formula & symmetry & case & measured & theory & remark & result \\
\hline
Rb3SbF6 & R3 & +2% biaxial strain in the (0001) plane & - & DFT-r2SCAN & - & volume per atom 20.9 Å^3/atom \\
LiNbIrTl intermetallic & F$\bar{4}$3m & lattice fixed to that of LiNbIrAl & - & HSE12 & - & theoretical E$_g$^dir 1.899 eV; reciprocal of the direction-averaged inverse hole effective mass 0.274 m_0 \\
indium bismuth selenide (InBiSe$_2$) & R3m & under uniaxial strain of +0.5% in the [1$\bar{1}$00] direction & - & DFT (LDA) & - & strain energy E$_s$ 0.095 meV/atom; stress along the uniaxial loading direction (positive for tension) 0.229 GPa \\
lead tin magnesium telluride (PbSnMgTe$_3$) & Imm2 & biaxially strained by +3% in the (100) plane & - & DFT-HSE06 & - & distance from tin to the furthest atom in its first coordination sphere 3.362 Å; ε$_⊥$ (normal to the (100) plane) -1.829 % \\
In$_2$AsPS$_6$ & Imm2 & - & - & DFT-r2SCAN & - & theoretical bandgap 1.15 eV \\
Ga$_8$NAs$_4$Sb$_3$ & R3m & lattice fixed to that of In$_8$NAs$_4$Sb$_3$ & - & DFT-r2SCAN & - & N(E) within ~0.4 eV of E$_F$ 0.147 states/eV per atom \\
n = 3 Ruddlesden–Popper Ti$_3$Sr$_4$O$_{10}$ & - & +1.5% shear, axes [110] and [001] & - & DFT-HSE06 & - & theoretical E$_g$^dir 3.669 eV; strain energy E$_s$ 0.819 meV/atom; shearing stress 1.394 GPa \\
Co4NiVS8 & R3m & +3% biaxial strain in the (0001) plane, other dimensions held & - & DFT-r2SCAN & - & magnetic moment 0.21 μ_B/atom \\
Fe$_4$Co$_4$PtNi intermetallic & Amm2 & under an applied pressure of 15 GPa & - & DFT-PBEsol & - & magnetic moment 1.55 μ_B/atom \\
HfZrPt₂AlBi & I4̄, no. 82 & -1% [001] uniaxial strain & - & DFT-HSE06 & - & theoretical E$_g$^dir 1.172 eV \\
C$_3$Se$_8$ & P$\bar{1}$ & under an applied pressure of 0.5 GPa & - & HSE06+D3(BJ) & - & theoretical bandgap 1.73 eV \\
CrB-type NbB & Cmcm & +2.25% biaxial strain in the (001) plane & - & PBEsol+DMFT & - & largest lasting magnetic moment of any d shell in the paramagnetic regime 0.000 μB; largest instantaneous d-electron local moment 1.686 μB; quasiparticle mass enhancement 1.074 \\
nickel gallium germanide (Ni$_9$GaGe$_2$) & I4/mmm & I4/mmm ordering, 56% unlike pairs & - & DFT-PBEsol & - & volume per atom 11.0 Å^3/atom \\
C$_{16}$H$_{12}$N$_8$Se$_2$ & P$\bar{1}$ & under an applied pressure of 1.5 GPa & - & HSE06+D3 & - & volume per atom 9.8 Å^3/atom \\
AlLaTeSe & Pm & - & - & DFT-PBEsol & doubtful: the gap is so narrow that the bands may be inverted & electron effective mass 0.38 m_0 \\
zirconium iron nickel antimonide (Zr$_4$FeNiSb$_2$) & Pm & - & - & N12 & - & E$_f$ -0.66 eV per atom \\
Cu8Ga & I4/mmm & - & - & GFN1-xTB (tight binding) & - & volume per atom 14.5 Å^3/atom \\
CuCPS & Pm & - & - & PET-OMat-S (machine-learned potential) & - & volume per atom 19.5 Å^3/atom \\
Ti$_5$MoCu$_2$ intermetallic & I4/mmm & - & - & DFT-r2SCAN & - & E$_f$ -0.05 eV per atom \\
Ga$_2$TeSe & P$\bar{3}$m1 & under an applied pressure of 4 GPa & GaTe0.5Se0.5 (alloy, monoclinic, C2/m): band gap = 1.8 eV (nanostructure, photoluminescence) & HSE06+D3 & - & theoretical E$_g$^dir 1.062 eV \\
Y3As2Bi & P-3m1 & P3m1 order with 33% unlike pairs & - & DFT-HSE06 & doubtful: it includes the strain energy of another functional's geometry & E$_f$ -1.57 eV per atom \\
Ru3ZnSi2 & P4/mmm & at 9 GPa & - & DFT-PBEsol & - & volume per atom 12.2 Å^3/atom \\
niobium carbide & P$\bar{6}$m2 & - & NbC (Fm-3m): band gap = 0 eV (a metal, no gap) & HISS & - & theoretical bandgap 0.00 eV \\
HgCd2S2Se & R3m & - & - & Stillinger-Weber (force field) & - & volume per atom 25.9 Å^3/atom \\